r2SCAN meta-GGA predicts that NiAg2 (C2/m) (at 16 GPa) has a magnetic moment per atom of 0.12 μB per atom.
HSE06 hybrid DFT gives Ti<sub>2</sub>W<sub>3</sub>Ni (C2, #5) (2 GPa) a calculated band-gap energy of 0.00 eV.
r2SCAN meta-GGA gives Na<sub>2</sub>SnTe<sub>3</sub> (Cmc2<sub>1</sub>, #36) (at the lattice parameters of Ag<sub>2</sub>SnTe<sub>3</sub>) a mean nearest-neighbour distance of 2.817 Å and a mean bond length between the Na site and its 4 nearest neighbours of 3.062 Å.
r2SCAN meta-GGA predicts that TiNi<sub>2</sub>Pt (P4/mmm, #123) (+3% (001) biaxial strain, out-of-plane dimension fixed) (remark: doubtful: the average over energy may be far from the value at the Fermi level itself, and can even change the other way) has an electronic density of states near the Fermi level (within about 0.2 eV) of 0.437 states/eV per atom.
r2SCAN0 gives cubic KTaO<sub>3</sub> a calculated direct band gap of 5.235 eV. In the lab, KTaO3 (Pm-3m) shows a smallest direct gap of 4.35 eV (single crystal, spectroscopic ellipsometry).
DFT (PBEsol) gives BaMg<sub>2</sub>Si<sub>2</sub>O<sub>7</sub> (C2/c, #15) (+4.5% (001) biaxial strain, out-of-plane dimension fixed) a lowest Γ-point phonon frequency excluding acoustic modes (imaginary reported as negative) of 23.58 cm⁻¹.
MACE-MPA-0 (machine-learned potential) gives Ca2MgNi4Al3 (P-4m2) an elastic modulus C<sub>11</sub> of 108.0 GPa, an elastic modulus C<sub>12</sub> of 34.83 GPa, an elastic modulus C<sub>13</sub> of 59.47 GPa, an elastic modulus C<sub>33</sub> of 94.57 GPa and an elastic modulus C<sub>44</sub> of -28.35 GPa.
r2SCAN meta-GGA gives HgS (P3m1) an atomic volume of 26.1 A^3/atom. Experimentally, HgS (F-43m) has a volume of 25.05 Å³/atom (diffraction).
MACE-MPA-0 (machine-learned potential) predicts that Zr4Ag3Au5 (I4mm) has an atomic volume of 19.3 A^3/atom.
r2SCAN meta-GGA predicts that Sr<sub>2</sub>CrO<sub>3</sub>H (Immm, #71) (remark: not the ground state) has a bulk modulus B<sub>0</sub> of 119 GPa.
revTPSS predicts that TaRuFe<sub>2</sub> (P4/mmm, #123) has an electronic density of states near the Fermi level (within about 0.2 eV) of 0.908 states/eV per atom, a mean magnitude of the group velocity on the Fermi surface of 3.583 10⁵ m/s, a spin polarisation of the electronic states near the Fermi level of -30.40 % and a max. atomic spin moment m<sub>s</sub> of 1.413 μ_B.
N12 gives Ca<sub>2</sub>CrRh<sub>3</sub> (R-3m, #166) an electronic density of states near the Fermi level (within about 0.4 eV) of 0.813 states/eV per atom and a max. atomic spin moment m<sub>s</sub> of 2.000 μ_B.
MACE-MPA-0 (machine-learned potential) gives LiNi5 (Cmmm) a Debye temperature from elastic wave velocities of 441.7 K.
HSE06 hybrid DFT predicts that TaRh<sub>6</sub>Al<sub>5</sub> (Cmmm, #65) has an electronic density of states near the Fermi level (within about 0.4 eV) of 0.433 states/eV per atom.
v2-sregTM gives YLuBi (P4/nmm, #129) (at the lattice parameters of YLuSb) an electronic density of states near the Fermi level (within about 0.2 eV) of 0.748 states/eV per atom.
DFT (PBEsol) gives cubic Hf3N4 (I-43d) a calculated direct band gap of 1.018 eV. In the lab, Hf3N4 (I-43d) shows a band gap of 1.8 eV (at an unstated temperature, by x-ray absorption and emission).
PET-OMAD-S (machine-learned potential) gives NaSb (P21/c) a formation energy of -0.32 eV atom⁻¹. Experiment gives it a formation enthalpy of -64 kJ/mol, or -0.33 eV/atom (298 K, thermochemical tables).
AM05 predicts that In<sub>3</sub>GaN<sub>2</sub>As<sub>2</sub> (Cm, #8) (remark: doubtful: it includes the strain energy of another functional's geometry) has a formation energy of -0.01 eV atom⁻¹.
LMBJ gives BaCaMg<sub>4</sub>As<sub>4</sub> (Cmme, #67) an effective mass of electrons of 0.32 mₑ.
HSE06 hybrid DFT predicts that ScZn<sub>3</sub>AlO<sub>6</sub> (R3m, #160) (1.5 GPa) has a calculated direct band gap of 3.900 eV.
HSE06 hybrid DFT predicts that Ca<sub>2</sub>Ni<sub>2</sub>O<sub>5</sub> (P4/mmm, #123) (+3.6% equibiaxial strain in (110)) (remark: doubtful) has a calculated direct band gap of 0.736 eV.
optB86b-vdW gives AsSe<sub>2</sub> (R-3m, #166) a calculated band-gap energy of 0.00 eV.
r2SCAN+rVV10 predicts that WSI<sub>4</sub> (P-1, #2) has an onset of the high-absorption region (α ≥ 10/μm) of 0.986 eV, a reflectance at 589 nm of 33.23 %, a refractive index at 589 nm of 2.913, an extinction coefficient at 589 nm of 1.463, a refractive index at 193 nm of 1.599 and an extinction coefficient at 193 nm of 0.947.
HSE06 hybrid DFT predicts that D022-MgAl<sub>3</sub> has an electronic density of states near the Fermi level (within about 0.2 eV) of 0.310 states/eV per atom and a mean magnitude of the group velocity on the Fermi surface of 14.30 10⁵ m/s.